Simulation summary

crystal & symmetry & measured & method & remark & top zone-centre optical mode [cm⁻¹] \\
\hline
NbOI$_{2}$ & C2, No. 5 & highest zone-centre phonon = 612 cm⁻¹ (Raman) & r2SCAN+rVV10 & without LO-TO splitting & 463 \\
Cs$_{3}$B$_{6}$H$_{12}$Se$_{4}$Br & P6$_{3}$mc, No. 186 & - & r²SCAN & without LO-TO splitting & 2547 \\
Ta$_{5}$N$_{6}$ & P6$_{3}$/mcm, No. 193 & - & r²SCAN & without LO-TO splitting & 684 \\
Ba$_{2}$LuRuO$_{6}$ & Fm$\bar{3}$m, No. 225 & - & r²SCAN & without LO-TO splitting & 763 \\
PbPdF$_{4}$ & I4/mcm, No. 140 & - & r²SCAN & without LO-TO splitting & 495 \\
Ba$_{3}$CaP$_{2}$N$_{6}$ & P$\bar{3}$m1, No. 164 & - & r²SCAN & has imaginary modes; without LO-TO splitting & 1086 \\
Sr$_{6}$Mg$_{7}$H$_{26}$ & C2/m, No. 12 & - & r²SCAN & has imaginary modes; without LO-TO splitting & 1511 \\
ZnGeO3 & Amm2 & - & r²SCAN & without LO-TO splitting & 847 \\
CaZn$_{3}$O$_{4}$ & Cm, No. 8 & - & r²SCAN & without LO-TO splitting & 548 \\
Na4La3CeS8 & R-3m & - & r2SCAN+rVV10 & without LO-TO splitting & 268 \\
Mn$_{2}$GeSe$_{4}$ & Pnma, No. 62 & - & r²SCAN & without LO-TO splitting & 296 \\
AuAsTe & Pca2$_{1}$, No. 29 & - & r2SCAN+rVV10 & without LO-TO splitting & 223 \\